Simulation summary

Cd$_2$Zn$_3$STe$_4$(11-20) slab [R3m, No. 160], slab thickness = 4.3 Å
functional: r2SCAN+rVV10
valence band maximum below the vacuum level: 5.79 eV

TiCrC [R3m]
functional: PBEsol
stiffness matrix element C44: -13.00 GPa

Sc$_7$AlN$_8$ [R-3m, No. 166]
functional: SevenNet-0+D3(BJ) (machine-learned potential)
incompressibility: 214 GPa

Zr$_4$CoPt [I422, No. 97]
functional: r2SCAN+rVV10
formation enthalpy: -0.49 eV per atom

HfVZrCrN$_4$ [Pmm2, No. 25]
functional: r2SCAN+SOC
DOS within ~0.4 eV of E$_F$: 0.281 states/eV per atom
highest spin moment of any atom: 2.826 μB
max. abs. orbital moment on a single atom: 0.022 μB

Mg$_2$Zn$_6$S$_7$Se [Cm, No. 8], neutral Mg-site vacancy (site 2 of 2), vs. pure elements, 32 atoms/cell
functional: MACE-MPA-0+D3(BJ) (machine-learned potential)
E$_{form}$: 5.11 eV

Nb$_2$CoIr$_5$ [I4/mmm, No. 139]
functional: PET-OMat-S (machine-learned potential)
Voigt–Reuss–Hill shear modulus: 179.2 GPa
aggregate Young's modulus Y (VRH): 445.6 GPa
maximum zone-centre phonon frequency ω$_{max}$ of the modelled cell: 204.9 cm^-1
NbIr$_3$–NbCo$_3$ mixing energy (Pm-3m endmembers as reference): 9.997 meV atom⁻¹
Voigt-Reuss-Hill Poisson ratio ν$_{VRH}$: 0.243
v$_L$ (polycrystal): 5.575 km s⁻¹

Ba4CuZn [P4/mmm]
functional: PBEsol
lowest optical phonon frequency at Γ (imaginary shown as negative): 24.45 cm^-1

CaNbIr2Al [I-4m2]
functional: PBEsol
atomic volume: 18.9 Å³ per atom

La$_2$Ni$_2$O$_5$ [C2/c, No. 15]
functional: HSE06
calculated largest E$_g$ near the Fermi energy: 2.819 eV
calculated occupied-unoccupied gap: 2.819 eV
highest spin moment of any atom: 1.706 μB

Ti$_2$Ru(010) slab [Cmcm, No. 63], slab thickness = 13.2 Å
functional: r2SCAN+D3(BJ)-ATM
DOS within ~0.2 eV of E$_F$: 1.035 states/eV per atom

VWRu(100) slab [P4/nmm, No. 129], slab thickness = 6.1 Å
functional: rev-vdW-DF2
DOS within ~0.2 eV of E$_F$: 1.185 states/eV per atom

Ca$_2$Pt$_4$Zn$_3$Sn [P-4m2, No. 115], In dopant on a Zn site (5-fold site), 1 out of 12
functional: r2SCAN
lattice constant a: 4.242 Å
cell parameter along the c axis: 10.87 Å
average distance from the dopant site to its 5 nearest neighbors: 2.641 Å
relative change in volume per atom: 1.365 %

Nb$_2$TaMo$_5$W [Cm, No. 8]
functional: HISS
calculated E$_g$: 0.00 eV

beta-selenium(IV) oxide [Pmc2$_1$, No. 26], Cd dopant on a Se site (site 1 of 2), 1 out of 16
functional: rVV10
substitution energy: 0.11 eV

Pb$_2$SeTe [C2/m, No. 12]
functional: BEEF-vdW
remark: doubtful: it includes the strain energy of another functional's geometry
formation enthalpy: -0.49 eV per atom

Cu$_2$CdSiS$_2$Se$_2$ [Fmm2, No. 42]
functional: HSE06
atomic volume: 21.0 Å³ per atom

Ir$_2$Zn$_2$Ga [P4/mbm, No. 127], neutral Ir-on-Ga antisite, vs. pure elements, 30 atoms/cell
functional: OFR2
remark: doubtful: it includes the strain energy of another functional's geometry
E$_{form}$: 2.16 eV

Ti2WMoS8 [Pmm2], neutral S vacancy (next to 2 Ti and 1 W), 24-atom cell
functional: LDA
DOS within ~0.4 eV of E$_F$: 0.476 states/eV per atom

Ba$_2$IrO$_4$ [P4/mmm, No. 123], neutral O-site vacancy, 28-atom simulation cell
functional: r2SCAN+D3(BJ)-ATM
remark: not the ground state
calculated largest E$_g$ near the Fermi energy: 0.212 eV
calculated occupied-unoccupied gap: 0.212 eV
lab value: Ba2IrO4 (I4/mmm): band gap 0.11 eV (film, 295 K, optical absorption edge)

Mg$_7$CdSi$_4$ [P-43m, No. 215]
functional: SCAN
Mg$_2$Si–Cd$_2$Si mixing energy (Fm-3m endmembers as reference): -6.967 meV atom⁻¹

HfTiSi$_2$O$_8$ [Immm, No. 71]
functional: HSE06
calculated lowest direct bandgap: 3.098 eV

MnIn$_2$HfO$_6$ [R3, No. 146], neutral In-site vacancy (site 2 of 2), 40-atom simulation cell
functional: MVS
total spin magnetic moment of the cell: 17 μB
highest spin moment of any atom: 4.538 μB

Mo$_2$S$_2$TeSe [Imm2, No. 44]
functional: MS1
DOS within ~0.4 eV of E$_F$: 0.552 states/eV per atom

Sc$_4$Zn$_3$Si(10-10) slab [R-3m, No. 166], slab thickness = 6.7 Å
functional: r2SCAN
DOS within ~0.2 eV of E$_F$: 0.792 states/eV per atom

Li$_2$CdCoN$_2$ [Cm, No. 8]
functional: r2SCAN+rVV10
remark: doubtful: a missing or small moment may come from starting with too little spin, or none
atomic volume: 11.1 Å³ per atom

IrPtSi [F-43m, No. 216], neutral Si self-interstitial, 48-atom simulation cell
functional: rSCAN
DOS within ~0.4 eV of E$_F$: 0.230 states/eV per atom

MgZr$_3$N [Pmmm, No. 47], As dopant on a N site, 1 out of 6
functional: r2SCAN
DOS within ~0.4 eV of E$_F$: 0.643 states/eV per atom

VCu$_2$(101) slab [I4/mmm, No. 139], slab thickness = 9.8 Å
functional: PBEsol
work function: 4.60 eV

Ga$_3$Al$_2$PSb$_4$(11-20) slab [R3m, No. 160], slab thickness = 4.2 Å
functional: r2SCAN
valence band maximum below the vacuum level: 5.35 eV

SrCoGa$_5$ [P4/mmm, No. 123], Ba dopant on a Sr site, 1 out of 4
functional: PBEsol
substitution energy: 0.76 eV

Ba$_2$Pt$_6$GaGe [R-3m, No. 166], neutral Ge-on-Pt antisite, vs. pure elements, 30 atoms/cell
functional: PBEsol
E$_{form}$: 0.54 eV